At the PET-OMat-S (machine-learned potential) level, As1 Ga1 In1 Sb1 in R3m, #160 shows a cell volume per atom of 29.8 Å³/atom.

According to PBE, B1 In1 Sb2 in P3m1, #156 has a formation energy per atom of 0.44 eV atom⁻¹.

According to r²SCAN, Ge1 O4 Si1 in C2, #5 has a calculated minimum direct band gap of 5.011 eV.

According to PBE, rock-salt yttrium monoarsenide (remark: without LO-TO splitting) has a highest optical phonon frequency at Γ of 177 cm⁻¹.

At the HSE06@PBE level, Br1 Cl1 Tl2 in Imma, #74 shows a calculated band gap of 2.48 eV.

At the PET-MAD-S 1.6 (machine-learned potential) level, C5 Hf1 Si4 in P3m1, #156 shows a wavenumber of the lowest-lying optical phonon at the Brillouin zone centre (negative if imaginary) of 56.11 cm⁻¹.

Experiment gives unstrained BaSnO3 (cubic perovskite, Pm-3m) a band gap of 3.0 eV (indirect, approximate). According to HSE06@PBE, BaSnO3 (barium metastannate) in Pm-3m, #221 (cell parameters taken from SrSnO3) has a calculated band gap of 3.24 eV.

Experiment gives unstrained KCl (Fm-3m) a band gap of 8.5 eV. At the PBE0@PBE level, KCl (muriate of potash) (-1.2% (001) biaxial strain) shows a calculated minimum direct band gap of 7.164 eV.

At the MACE-MPA-0 (machine-learned potential) level, Na2Mg5Sn3 in I4/mmm (+2.25% biaxial strain in the (001) plane) shows a ΔE vs. the undeformed cell of 1.483 meV atom⁻¹ and a ⟨σ∥⟩ (tension positive) of 0.362 GPa.

Experimentally, AgCNS (C2/c) has a formation enthalpy of 88 kJ/mol (298 K). At the PBE level, AgCNS in P63mc shows a formation energy per atom of 0.20 eV atom⁻¹.

At the MACE-MPA-0 (machine-learned potential) level, Al1 Ga7 P8 in P-4m2, #115 (-1.2% (001) biaxial strain) shows a ΔE vs. the undeformed cell of 2.265 meV atom⁻¹ and a ⟨σ∥⟩ (tension positive) of -1.459 GPa.

According to PET-OMat-S+D3(BJ) (machine-learned potential), Cd3 S1 Se1 Te1 in P3m1, #156 has a bulk modulus B of 48 GPa.